DFT results

SrB2C2 (space group I4/mcm, No. 140) was studied in GAM, where its volume equals 12.0 Å³/atom.

The (110) surface of LaTl5Te4 (space group C2/m) (8.9 Å film) was studied in HSE12, where its ionization energy equals 4.84 eV.

NiCo2Ir (space group P-6m2, No. 187) was studied in r²SCAN, where its density of states within about 0.2 eV of the Fermi level equals 0.776 states/eV per atom, its mean Fermi velocity equals 3.718 10⁵ m/s, its spin polarisation near the Fermi level equals -56.80 % and its largest spin moment on one atom equals 2.047 μB.

S incorporated on the Se sublattice (SSe) in InBa3Se4Br (space group Fmmm, No. 69) (1-in-16 replacement) was studied in HSE12s, where its calculated widest gap near the Fermi level equals 3.192 eV and its calculated gap between filled and empty levels equals 3.192 eV.

S incorporated on the N sublattice (SN) (5-fold site) in Mg2Ca7N6 (space group C2/m, No. 12) (1-in-12 replacement) was studied in HSE, where its lattice constant a equals 6.276 Å, its lattice constant b equals 12.69 Å, its lattice constant c equals 6.396 Å, its mean distance from the doped site to its 5 nearest neighbours equals 2.721 Å and its change in volume per atom equals 4.040 %.

A (3 1 1) slab of PtMn3 (space group Pm-3m, No. 221) (film 6.5 angstroms in thickness) was studied in BEEF-vdW (remark: doubtful), where its work function equals 4.36 eV.

A (1 1 0) slab of Au4ZrSc5 (space group P4/mmm, No. 123) (film 9.3 angstroms in thickness) was studied in GGA-PBEsol, where its surface energy equals 1.28 J/m2.

Experiment gives NpS (Fm-3m) an ordered moment of 0.9 μB (for Np, 4.2 K). Within r²SCAN, rock-salt neptunium monosulfide is found to have a density of states within about 0.2 eV of the Fermi level of 1.826 states/eV per atom, a mean Fermi velocity of 1.650 10⁵ m/s, a spin polarisation near the Fermi level of 71.12 % and a largest spin moment on one atom of 3.629 μB.

Y substituting for Sc in ScHfPd6 (space group P63/mmc) (1 in 4) was studied in PET-OMat-S (machine-learned potential), where its substitution energy equals 0.05 eV.

A sheet of WMoSeTe3 (space group Pmn21) (2 layers) was studied in MVS (remark: doubtful), where its electron affinity equals 4.43 eV.

A (1 1 0) slab of PdAg2O2 (space group C2/m, No. 12) (film 5.6 angstroms in thickness) was studied in r2SCAN+rVV10, where its calculated smallest direct gap equals 0.347 eV.

In experiments on Ru3Ba4O10 (Cmce), the ordered moment is 1 μB (for Ru, neutron powder diffraction). Ru3Ba4O10 (space group Cmce, No. 64) was studied in r2SCAN+D3(BJ), where its density of states within about 0.4 eV of the Fermi level equals 0.325 states/eV per atom, its spin polarisation near the Fermi level equals -54.37 % and its largest spin moment on one atom equals 1.071 μB.

Within GGA-PBEsol, a neutral H interstitial (H_i) in W7Ta (space group P-4m2, No. 115) (32-atom host supercell) is found to have a density of states within about 0.4 eV of the Fermi level of 0.471 states/eV per atom.

Within r²SCAN, the (110) surface of HfZrMoZn (space group F-43m) (7.0 Å film) is found to have a surface energy of 1.97 J/m2.

In the lab, Ca3Mn2O7 (Cmc21) shows a band gap of 1.29 eV (polycrystal, 295 K, diffuse reflectance). Ca3Mn2O7 (space group Cmc21) was studied in DSH (remark: not the ground state), where its calculated widest gap near the Fermi level equals 1.943 eV, its calculated gap between filled and empty levels equals 1.943 eV and its largest spin moment on one atom equals 2.942 μB.

Within r2SCAN+D3(BJ), a neutral F interstitial (F_i) in Bi2AgRuO6 (space group R3, No. 146) (relative to the pure elements, supercell of 30 atoms) (remark: doubtful: it includes the strain energy of another functional's geometry) is found to have a defect formation energy of -1.33 eV.

Within r2SCAN-L, a neutral Al monovacancy (VAl) in Al3NiPtCoZr3 (space group P3, No. 143) (27-atom host supercell) (remark: doubtful: the average over energy may be far from the value at the Fermi level itself, and can even change the other way) is found to have a density of states within about 0.4 eV of the Fermi level of 0.563 states/eV per atom.

Within HSE06+D3(BJ), S incorporated on the Se sublattice (SSe) (next to 2 Ir and 1 Ni) in NiIrSe4 (space group C2/m, No. 12) (1-in-24 replacement) is found to have a density of states within about 0.4 eV of the Fermi level of 0.258 states/eV per atom.

A (11-20) slab of bismuth indate (BiInO3) (space group R3c, No. 161) (film 11.7 angstroms in thickness) was studied in vdW-DF3-opt1, where its electron affinity equals 3.90 eV.

Pt5NiPd2Fe2 (space group P1, No. 1) was studied in EAM (force field), where its transverse speed of sound in a polycrystal equals 1.941 km/s and its elastic Debye temperature equals 273.6 K.

Within MS-PBEl, OsMnTa2 (space group P4/mmm, No. 123) is found to have a net moment of 0.00 μB/atom.

Within GGA-PBEsol, Sn incorporated on the Ta sublattice (SnTa) in triple perovskite barium cobalt tantalate (1-in-4 replacement) (remark: doubtful: two programs disagree under PBEsol) is found to have a density of states within about 0.4 eV of the Fermi level of 0.266 states/eV per atom, a spin polarisation near the Fermi level of -90.36 % and a net spin moment of the cell of 7 μB.

Within PBEsol+DMFT, vanadium incorporated on the Ta sublattice (site 1 of 2) in Ta2MnS4Se2 (space group P3m1, No. 156) (1-in-8 replacement) (remark: not the ground state) is found to have a largest lasting moment of a d shell in the paramagnet of 2.674 μB and a largest instantaneous moment of a d shell of 3.045 μB.

Within HSE, a neutral In monovacancy (VIn) in InCuMg2Se4 (space group Cm, No. 8) (32-atom host supercell) (remark: doubtful: the moment doesn't fit the electron count, so bands are partly filled on this k-mesh) is found to have a calculated gap between filled and empty levels of 0.000 eV, a net spin moment of the cell of 2.25 μB and a largest spin moment on one atom of 0.366 μB.